With HSE06+D3(BJ), we obtain for HfTiS₃Se in P-1, No. 2 (remark: doubtful: a reported test of magnetic order or of stability may not show what is said of it) a theoretical maximum gap around the Fermi energy of 0.642 eV and a theoretical energy of the lowest unoccupied state relative to the highest occupied state of 0.642 eV.
With hybrid DFT (HSE06), we obtain for the (100) face of BaCuPS₄ in I-4, No. 82 (10.1 Å slab) a γ_surf of 0.1 J/m².
Calculations on substitutional vanadium on the Zr site in ferroelectric orthorhombic zirconium(IV) oxide (sublattice concentration 1/16) with DFT (PBEsol) yield a theoretical energy of the lowest unoccupied state relative to the highest occupied state of 0.410 eV.
Calculations on F(N) in molybdenum mononitride in P6₃/mmc, No. 194 (sublattice concentration 1/16) with optPBE-vdW yield a N(E) within ~0.4 eV of EF of 0.489 states/eV per atom.
Calculations on Mg₃RuPd₂Sn₃ in P-62m, No. 189 with hybrid DFT (HSE06) (remark: doubtful) yield a N(E) within ~0.2 eV of EF of 0.382 states/eV per atom.
In experiments on AgGa0.5In0.5Te2 (alloy, I-42d), the band gap is 1.12 eV (film, 295 K, optical absorption edge). With hybrid DFT (HSE06), we obtain for Ag₂InGaTe₄ in I-42m, No. 121 a theoretical maximum gap around the Fermi energy of 0.619 eV and a theoretical energy of the lowest unoccupied state relative to the highest occupied state of 0.619 eV.
Calculations on Si(Sb) (site 2 of 4) in Ga₂Al₃AsSb₄ in P1, No. 1 (sublattice concentration 1/12) with optB86b-vdW yield a theoretical maximum gap around the Fermi energy of 0.468 eV and a theoretical energy of the lowest unoccupied state relative to the highest occupied state of 0.000 eV.
Calculations on As(S) in Cu₃SbS₄ in P-43m, No. 215 (doped with 6.25% arsenic) with DFT (PBEsol) yield a N(E) within ~0.4 eV of EF of 0.398 states/eV per atom.
With r2SCAN+SOC, we obtain for the (101) surface of Ta5W4Cu in P4/mmm (12.6 Å film) a N(E) within ~0.2 eV of EF of 0.798 states/eV per atom.
Calculations on the (10-10) surface of Sc3Ru2Ir in P-3m1 (11.7 Å film) with MS-PBEl yield a N(E) within ~0.2 eV of EF of 0.562 states/eV per atom.
With DFT (PBEsol), we obtain for Fe₉Se₇S in F-43m, No. 216 (remark: doubtful) a crystal density of 6.745 g/cm³, an average nearest-neighbour interatomic distance of 2.288 angstrom, a unit-cell edge length a of 10.23 angstrom, an average bond length from Se to its 4 closest atoms of 2.336 angstrom and an average bond length from S to its 4 closest atoms of 2.210 angstrom.
Calculations on Sc(Ge) in scheelite zirconium orthogermanate (sublattice concentration 1/8) with DFT (PBEsol) yield a total spin moment ms of the cell of 0.998 μB and a maximum atom-resolved spin moment of 0.089 μB.
Calculations on the (10-10) face of Sc₃Ru₃Ge₂Si in P-62m, No. 189 (12.0 Å slab) with DFT (r2SCAN) yield a N(E) within ~0.2 eV of EF of 0.450 states/eV per atom.
Calculations on CaPtPdGa2 in P4/nmm with DFT (r2SCAN) yield an average volume per atom of 19 Å^3/atom.
With hybrid DFT (HSE06), we obtain for neutral In(Sb) (site 1 of 2) in In₄Sb₃Se in I-42m, No. 121 (supercell size: 32 atoms) a N(E) within ~0.4 eV of EF of 0.186 states/eV per atom.
With DFT (r2SCAN), we obtain for the (100) surface of Hf2Ni2AlSb in I-42d (10.5 Å film) an electron affinity χ of 4.0 eV.
Calculations on Zr₂NbCN₂ in P-3m1, No. 164 with PET-OMat-S (machine-learned potential) (remark: without LO-TO splitting) yield an ω_max(Γ) of 584 cm-1.
Calculations on Sn(Al) (next to 8 Al and 4 Rh) in Rh₂Al₅ in P6₃/mmc, No. 194 (sublattice concentration 1/20) with BLYP yield a N(E) within ~0.4 eV of EF of 0.226 states/eV per atom.
Calculations on Sb2STe2 in R-3m with rVV10 yield a formation energy from the elements of -0.2 eV/atom.
With PET-MAD-S 1.6 (machine-learned potential), we obtain for Sb substituting for Sn in Cd3SnTe4 in I-42m (1 in 4) an energy of substitution of 0.9 eV.
Calculations on Ru3As2 in P-3m1 with N12 yield a N(E) within ~0.4 eV of EF of 0.729 states/eV per atom.
Calculations on the (010) face of P₄N₆O in Pnnm, No. 58 (6.9 Å slab) with r2SCAN+D3(BJ)-ATM yield an ionisation energy of 6.8 eV.
Calculations on a neutral H interstitial in Ti2NiAl in P4/mmm (32-atom cell) with HSEsol yield a N(E) within ~0.4 eV of EF of 0.711 states/eV per atom.
With PET-OMat-S (machine-learned potential), we obtain for Y(La) (17-fold site) in La₃Ru₂Zn₉ in C2/m, No. 12 (sublattice concentration 1/6) an energy of substitution of -0.1 eV.